Computed values

With PBE+D3(BJ), we obtain for the O(Cl) defect in SmSI-type HfNCl (+1.6% biaxial strain in the (0001) plane (indexed on the ordered cell), 12.5% O doping) a theoretical width of the largest electronic gap close to E_F of 2.321 eV and a theoretical E_gap (HOMO-LUMO) of 0.117 eV. Experiment gives undoped HfNCl (β, R-3m) a band gap of 3.5 eV (indirect, approximate).

Calculations on the Sb(Pb) defect (next to 1 Se and 5 Te) in ordered PbSe₀.₂Te₀.₈ in I4/mmm, tetragonal (20% Sb doping) with DFT-LDA yield a theoretical width of the largest electronic gap close to E_F of 0.308 eV and a theoretical E_gap (HOMO-LUMO) of 0.000 eV.

With RPBE, we obtain for the neutral In(Al) defect (site 1 of 2) in ordered In₀.₂₅Al₀.₇₅P in I4̄2m, tetragonal (32 atoms per supercell) a theoretical width of the largest electronic gap close to E_F of 1.718 eV and a theoretical E_gap (HOMO-LUMO) of 1.718 eV.

With DFT (PBEsol), we obtain for ordered AlP₀.₇₅As₀.₂₅ in P4̄m2, tetragonal (at a (001) biaxial strain of +1.5%) a theoretical width of the largest electronic gap close to E_F of 1.286 eV and a theoretical E_gap (HOMO-LUMO) of 1.286 eV.

Calculations on a neutral Si interstitial in Zn2GeSiN4 in Pc (32-atom cell) with PBEsol+D3 yield a theoretical width of the largest electronic gap close to E_F of 0.933 eV and a theoretical E_gap (HOMO-LUMO) of 0.738 eV.

Calculations on the P(S) defect (next to 1 Ca and 3 Cd) in CdHgCa₂S₄ in P3m1, trigonal (1 out of 16) with DFT (PBE) yield a theoretical width of the largest electronic gap close to E_F of 0.234 eV and a theoretical E_gap (HOMO-LUMO) of 0.189 eV.

With DFT-LDA, we obtain for 4H-ZnS in P6₃mc, hexagonal (at a (0001) biaxial strain of +0.5%) a theoretical width of the largest electronic gap close to E_F of 2.147 eV and a theoretical E_gap (HOMO-LUMO) of 2.147 eV. In the lab, unstrained ZnS (4H, P63mc) shows a band gap of 3.85 eV.

Calculations on the neutral Ga(In) defect (site 3 of 5) in In₅GaP₆ in P3m1, trigonal (36 atoms per supercell) with HSE06@PBE yield a theoretical width of the largest electronic gap close to E_F of 1.024 eV and a theoretical E_gap (HOMO-LUMO) of 1.024 eV.

With HSEsol, we obtain for the Zn(Cd) defect in Cs₄CdAsP in R3m, rhombohedral (1 out of 4) a theoretical width of the largest electronic gap close to E_F of 1.280 eV and a theoretical E_gap (HOMO-LUMO) of 1.280 eV.

With DFT (PBEsol), we obtain for a freestanding sheet of ordered W₀.₅Mo₀.₅Te₂ a theoretical width of the largest electronic gap close to E_F of 1.174 eV and a theoretical E_gap (HOMO-LUMO) of 1.174 eV.

Calculations on the Te(Se) defect (site 4 of 7) in ordered MoS₀.₂₅Se₁.₇₅ in P3m1, trigonal (1 out of 21) with PBE+D3(BJ) yield a theoretical width of the largest electronic gap close to E_F of 0.637 eV and a theoretical E_gap (HOMO-LUMO) of 0.637 eV.

Calculations on the Ag(Pd) defect in PdSeO₄ in C2/c, monoclinic (25% Ag doping) with HSE06@PBE yield a theoretical width of the largest electronic gap close to E_F of 1.719 eV, a theoretical E_gap (HOMO-LUMO) of 1.334 eV, a net μ_spin per cell of 1 μ_B and a maximum spin magnetic moment on a single atom of 0.395 μ_B.

With r2SCAN meta-GGA, we obtain for the neutral V(O) defect (next to 1 Si) in HfZrSiGeO₈ in I4̄m2, tetragonal (36 atoms per supercell) a theoretical width of the largest electronic gap close to E_F of 2.786 eV and a theoretical E_gap (HOMO-LUMO) of 2.786 eV.

With HSE06@PBE, we obtain for the neutral Nb(Ta) defect in TaNbO₅ in Pmm2, orthorhombic (28 atoms per supercell) a theoretical width of the largest electronic gap close to E_F of 3.983 eV and a theoretical E_gap (HOMO-LUMO) of 3.983 eV.

Calculations on the Br(S) defect (site 1 of 2) in a sheet of Hf₃S₄Se₂ (25% Br doping) with DFT (PBE) yield a theoretical width of the largest electronic gap close to E_F of 0.801 eV and a theoretical E_gap (HOMO-LUMO) of 0.000 eV.

With DFT (PBE), we obtain for La₃Al₂GaO₉ in P3̄m1, trigonal a theoretical width of the largest electronic gap close to E_F of 3.462 eV and a theoretical E_gap (HOMO-LUMO) of 3.462 eV.

With DFT-LDA, we obtain for the neutral Ge(Si) defect (site 1 of 2) in ordered Ge₀.₅Si₂.₅N₄ in I4̄, tetragonal (56 atoms per supercell) a theoretical width of the largest electronic gap close to E_F of 3.537 eV and a theoretical E_gap (HOMO-LUMO) of 3.537 eV.

With B3LYP, we obtain for the neutral V(O) defect (next to 1 Ge and 2 Sn) in ordered Sn₀.₅Ge₀.₅O₂ in P2/c, monoclinic (24 atoms per supercell) a theoretical width of the largest electronic gap close to E_F of 2.848 eV and a theoretical E_gap (HOMO-LUMO) of 2.848 eV.

Calculations on the In(Si) defect (site 1 of 3) in SnSi₅C₆ in R3, rhombohedral (10% In doping) with GFN1-xTB (tight binding) yield a theoretical width of the largest electronic gap close to E_F of 2.654 eV and a theoretical E_gap (HOMO-LUMO) of 0.000 eV.

Calculations on ordered WS₁.₅Te₀.₅ in P3m1, trigonal with DFT-LDA yield a theoretical width of the largest electronic gap close to E_F of 0.506 eV and a theoretical E_gap (HOMO-LUMO) of 0.506 eV.

With r2SCAN meta-GGA, we obtain for the Si(Al) defect in AlGaO₃ in R3c, rhombohedral (12.5% Si doping) a theoretical width of the largest electronic gap close to E_F of 4.473 eV and a theoretical E_gap (HOMO-LUMO) of 0.000 eV. When AlGaO3 (alloy, R-3c) is measured, the band gap is 6.45 eV (film, XPS energy-loss onset).

With PBE+D3(BJ), we obtain for ordered W₀.₅Mo₀.₅S₂ in P3̄m1, trigonal a theoretical width of the largest electronic gap close to E_F of 0.789 eV and a theoretical E_gap (HOMO-LUMO) of 0.789 eV. Measurements on W0.5Mo0.5S2 (alloy, P63/mmc) find a band gap of 1.4 eV (photoluminescence at ambient conditions).

Calculations on the C(N) defect (site 2 of 8) in Sn₃GeSi₂N₈ in Pm, monoclinic (6.25% C doping) with DFT (PBE) (remark: doubtful) yield a theoretical width of the largest electronic gap close to E_F of 0.725 eV.

With DFT (PBE), we obtain for a neutral La vacancy in LaH2F in P6/mmm (32-atom cell) a theoretical width of the largest electronic gap close to E_F of 2.326 eV and a theoretical E_gap (HOMO-LUMO) of 0.000 eV.